First-principles data

HfZrN2 (Fdd2) | DFT-PBEsol | near-Fermi-level density of states (DOS, window half-width ≈ 0.4 eV) 0.254 states/eV per atom | total energy with respect to the P-6m2-ordered phase 0.584 meV per atom
Cu3AsSe4 (I-42m, no. 121), uniaxial ε_[001] = +1.5%, ε⊥ = 0 | DFT-PBE | near-Fermi-level density of states (DOS, window half-width ≈ 0.2 eV) 0.370 states/eV per atom
TiO (Fm-3m) | revPBE | near-Fermi-level density of states (DOS, window half-width ≈ 0.2 eV) 0.603 states/eV per atom | mean Fermi speed 5.783 10⁵ m/s
B4NP3 (Pmm2, no. 25) | PET-MAD-S 1.6+D3(BJ) (machine-learned potential) | arithmetic mean of the Voigt and Reuss shear moduli 167.7 GPa | Young's modulus E in the Hill approximation 389.3 GPa
Ga2GeSiO7 (Cm, no. 8) | DFT-PBE | arithmetic mean of the Voigt and Reuss shear moduli 48.17 GPa | Young's modulus E in the Hill approximation 128.9 GPa
Ta (Fm-3m) | TPSS | average volume per atom 18.5 A^3/atom; vs experiment: Ta (P-421m): volume 18.44 Å³/atom (295 K, diffraction)
SnSi11 (P-4m2, no. 115), (001) in-plane biaxial strain of +1% | DFT (r2SCAN) (remark: without LO-TO splitting) | top zone-centre optical mode 497 cm⁻¹
γ-TiAl (P4/mmm) | DFT-PBEsol | near-Fermi-level density of states (DOS, window half-width ≈ 0.2 eV) 0.910 states/eV per atom | mean Fermi speed 3.671 10⁵ m/s
Ga6N3P2As (P3m1, no. 156), (0001) in-plane biaxial strain of +2.4% | DFT (r2SCAN) | near-Fermi-level density of states (DOS, window half-width ≈ 0.4 eV) 0.052 states/eV per atom | total energy per atom referenced to zero strain 12.35 meV per atom | average in-plane normal stress (+ tensile, − compressive) 4.961 GPa
Mg2PdZn (P4/mmm), +1% uniaxial strain along [001], other dimensions held | DFT-PBEsol | average nearest-neighbor distance 2.751 angstrom | minimum first-shell distance around Pd 2.725 angstrom | maximum first-shell bond length around palladium 2.725 angstrom
Co2PtCu (Cm, no. 8) | EAM (force field) (remark: without LO-TO splitting) | top zone-centre optical mode 286 cm⁻¹
Sn3PO4F3 (R3, no. 146), +1% biaxial strain in (0001), no Poisson relaxation | DFT-PBE | average nearest-neighbor distance 1.862 angstrom | minimum first-shell distance around F 2.116 angstrom | maximum first-shell bond length around fluorine 2.325 angstrom
Hf2ZrCN2 (I4/mmm, no. 139) | DFT (r2SCAN) | near-Fermi-level density of states (DOS, window half-width ≈ 0.2 eV) 0.233 states/eV per atom
Li3FeN2 (Ibam, no. 72) | PET-OMat-S (machine-learned potential) | lowest ω_opt(Γ) (< 0 if imaginary) 145.2 cm⁻¹
half-Heusler ZrPtSn | PET-OMat-S (machine-learned potential) | average volume per atom 21.9 A^3/atom
WMo2 (P-3m1, no. 164), (0001) in-plane biaxial strain of +1.2% | PET-OMat-S (machine-learned potential) | average volume per atom 16.1 A^3/atom
ordered KCl0.5Br0.5 (P4/mmm, no. 123) | RPBE | average volume per atom 38.4 A^3/atom
Fe4Co3Pd (P4/mmm, no. 123) | PET-OMat-S (machine-learned potential) | lowest ω_opt(Γ) (< 0 if imaginary) 122.6 cm⁻¹
Ti12BCSi4 (P-62m, no. 189), (0001) in-plane biaxial strain of -1.6% | DFT-PBE | average volume per atom 14.2 A^3/atom
Bi3SbSeTe5 (Pm, no. 6), uniaxial strain ε = -0.8% along [100] | PBE+D3(BJ) | maximum first-shell bond length around tellurium 3.293 angstrom | average strain perpendicular to the loading direction 0.270 %
Pd3Cu3Sn2 (R-3m, no. 166), at p = 8 GPa | DFT-PBE | near-Fermi-level density of states (DOS, window half-width ≈ 0.2 eV) 0.298 states/eV per atom
Li2SrSnS4 (I-42m, no. 121), at p = 1 GPa | DFT-PBEsol | lattice parameter a 6.615 angstrom | lattice parameter c 7.727 angstrom | mass per unit volume 3.423 g/cm^3 | average nearest-neighbor distance 2.484 angstrom | minimum first-shell distance around Li 2.435 angstrom | maximum first-shell bond length around lithium 2.435 angstrom; vs experiment: Li2SrSnS4 (tetragonal, I-42m) at ambient pressure: a = 6.659, c = 7.918 Å, density 3.296 g/cm³ (calculated from X-ray cell)
ordered In0.5Ga0.5As (Pm, no. 6) | DFT (r2SCAN) (remark: doubtful: it includes the strain energy of another functional's geometry) | enthalpy of formation -0.39 eV/atom
MgZn3O4 (I-42m), +3% biaxial strain in the (001) plane | DFT-PBEsol | total energy per atom referenced to zero strain 5.395 meV per atom | average in-plane normal stress (+ tensile, − compressive) 2.479 GPa